crystal; symmetry; case; measured; functional; remark; result
Cu₂Ti; Fd-3m; Sc dopant on a Ti site (Sc_Ti), substituted fraction x = 1/8; -; r2SCAN+rVV10; -; "average DOS within approximately ±0.4 eV of the Fermi level 0.833 states/eV per atom; spin polarization around the Fermi energy 20.48 %; total spin moment per cell 13.94 μB; highest spin moment of any atom 1.432 μB"
ScIn2N3; Immm; (010) surface, 9.3 Å film; -; r²SCAN; -; surface energy per unit area 1.02 J/m2
Sn₄NbS₈Se₂; P-3m1; Cl dopant on a Se site (Cl_Se), substituted fraction x = 1/6; -; rVV10; -; average DOS within approximately ±0.4 eV of the Fermi level 0.281 states/eV per atom
β-B₃Si; -; Mn dopant on a Si site (Mn_Si) (site 1 of 2), substituted fraction x = 1/16; undoped B3Si (Imma): band gap 2.0 eV (diffuse reflectance); HSE; -; "calculated largest Eg near the Fermi energy 1.218 eV; calculated E_LUMO − E_HOMO 1.218 eV; total spin moment per cell 3 μB; highest spin moment of any atom 3.570 μB"
Cu3Au-type Ir₃Nb; -; Pb dopant on an Ir site (Pb_Ir), substituted fraction x = 1/24; -; GGA-PBEsol; -; average DOS within approximately ±0.4 eV of the Fermi level 0.428 states/eV per atom
scheelite-type BaMoO4; I41/a; Ge substituting for O, 1 in 16; BaMoO4 (I41/a): optical gap 4.43 eV (at an unstated temperature, by optical absorption, on a single crystal); HSE; -; "calculated largest Eg near the Fermi energy 2.188 eV; calculated E_LUMO − E_HOMO 1.731 eV"
Ti3GaN; P4/mbm; (100) surface, 14.1 Å film; -; DFT-LDA; doubtful: it includes the strain energy of another functional's geometry; surface energy per unit area 2.49 J/m2
Sr₃As₂; C2/m; Sn dopant on an As site (Sn_As), substituted fraction x = 1/14; -; r²SCAN; -; "total spin moment per cell 1 μB; highest spin moment of any atom 0.347 μB"
Ge3P4; P-43m; In substituting for Ge, 1 in 24; -; r²SCAN; -; "a 5.243 angstrom; average distance from the dopant site to its 4 nearest neighbors 2.532 angstrom; relative variation of the volume per atom 0.911 %"
Sn₆CuCo; R-3; -; -; PET-OMat-S (machine-learned potential); without LO-TO splitting; maximum zone-center phonon frequency (no LO-TO splitting) 236 cm⁻¹
Fe3Al; Fm-3m; -; ordered moment 1.46 μB (for Fe, Fe II site, average); r2SCAN+rVV10; -; "average DOS within approximately ±0.4 eV of the Fermi level 0.761 states/eV per atom; spin polarization around the Fermi energy -54.89 %; highest spin moment of any atom 2.654 μB"
RuNiLaGe₂; I-4m2; -; -; SevenNet-l3i5 (machine-learned potential); -; volume per atom 18.4 A^3/atom